1. HfPtS$_{4}$ (space group P2/m), sheet, 1L: DFT (PBEsol) (remark: doubtful: the cell's symmetry or starting geometry may have kept it from a lower structure) theoretical smallest direct gap 1.073 eV
2. ScTaO$_{4}$ (scandium orthotantalate) (space group P$\bar{1}$), (010) slab, 15.3 Å thick layer: r2SCAN meta-GGA theoretical smallest direct gap 2.930 eV
3. Ga$_{2}$AlP$_{2}$Sb (11$\bar{2}$0) surface (space group P3m1), 6.1 Å thick layer: DFT (PBEsol) theoretical smallest direct gap 0.299 eV
4. YAlN$_{2}$ (11$\bar{2}$0) surface (space group R$\bar{3}$m), 4.8 Å thick layer: HSE06 hybrid DFT theoretical smallest direct gap 1.331 eV
5. Mg$_{3}$Zn$_{3}$SSe$_{5}$ (010) surface (space group Cm), 6.2 Å thick layer: HSE06@PBE theoretical smallest direct gap 3.266 eV
6. RbBr (rubidium bromide) (space group Pm$\bar{3}$m), (110) slab, 16.8 Å thick layer: HSE06@PBE theoretical smallest direct gap 4.976 eV [experimental value: bulk RbBr (Fm-3m): band gap 7.7 eV (single crystal)]
7. BiTaTe$_{4}$ (100) surface (space group Pmn2$_{1}$), 7.7 Å thick layer: HSE06 hybrid DFT theoretical smallest direct gap 1.062 eV
8. GaAl$_{2}$As$_{2}$P (010) surface (space group Cm), 8.0 Å thick layer: HSE06@PBE theoretical smallest direct gap 2.138 eV
9. Rh$_{2}$O$_{3}$ (dirhodium trioxide) (space group R$\bar{3}$c), (0001) slab, 9.3 Å thick layer: r2SCAN+D3(BJ) theoretical smallest direct gap 0.698 eV [experimental value: bulk Rh2O3 (III, Pbca): band gap 1.2 eV]
10. GeSi$_{3}$ (100) surface (space group C2/m), 12.7 Å layer with hydrogen surface passivation: DFT (PBEsol) theoretical smallest direct gap 0.884 eV
11. quartz (silicon(IV) oxide) (space group P3$_{2}$21), (0001) slab, 7.3 Å thick layer: DFT (PBE) theoretical smallest direct gap 3.843 eV [experimental value: bulk SiO2 (P42/mnm): optical gap 8.75 eV (single crystal, 290 K, optical absorption threshold)]
12. rocksalt caesium chloride (110) surface (space group Fm$\bar{3}$m), 7.3 Å thick layer: HSE06 hybrid DFT theoretical smallest direct gap 5.104 eV [experimental value: bulk CsCl (Pm-3m): band gap 8.3 eV]
13. Si2N2O, (110) film, about 9 Å thick, with P for the outermost N: PW91 theoretical smallest direct gap 1.922 eV
14. corundum-type In2O3 (space group R-3c), (0001) surface, 4.8 Å film: HSE06 hybrid DFT theoretical smallest direct gap 2.624 eV [experimental value: bulk In2O3 (Ia-3): band gap 2.7 eV]
15. beta-trisilicon tetranitride (0001) surface (space group P6$_{3}$/m), 4.3 Å thick layer: RPBE theoretical smallest direct gap 1.439 eV [experimental value: bulk Si3N4 (Fd-3m): band gap 5.05 eV]
16. ZrO$_{2}$ (zirconium(IV) oxide) (space group Pca2$_{1}$), (100) slab, 13.3 Å thick layer: DFT (PBEsol) theoretical smallest direct gap 3.593 eV [experimental value: bulk ZrO2 (monoclinic, P21/c): smallest direct gap 5.3 eV (electron energy loss spectroscopy)]
17. alpha-platinic oxide (space group P$\bar{3}$m1), sheet, 2-layer slab: revTPSS theoretical smallest direct gap 2.178 eV
18. α-germanium(II) sulfide, sheet, 1L: LDA (VWN) theoretical smallest direct gap 1.685 eV [experimental value: bulk GeS (Pnma): smallest direct gap 1.7 eV (single crystal, 20 K, photoreflectance)]
19. SnGeSe$_{2}$ (space group Pmc2$_{1}$), sheet, 1L: HSEsol theoretical smallest direct gap 1.684 eV
20. zincblende aluminum monophosphide (110) surface (space group F$\bar{4}$3m), 5.8 Å thick layer: DFT (PBE) theoretical smallest direct gap 0.579 eV [experimental value: bulk AlP (cubic, F-43m): smallest direct gap 3.6 eV (4.2 K, at Γ point)]
21. ZrSiC$_{2}$ (space group P6$_{3}$mc): DFT (PBE) theoretical smallest direct gap 0.916 eV
22. SbPO$_{4}$ (antimony orthophosphate) (space group P2$_{1}$/m): r2SCAN+D3(BJ) theoretical smallest direct gap 5.003 eV
23. Sc2InAlN4 (space group P3m1), (11-20) surface, 8.7 Å film: HSEsol theoretical smallest direct gap 2.411 eV
24. Pb$_{4}$SSe$_{2}$Te (space group Cm): HSE06@PBE theoretical smallest direct gap 1.296 eV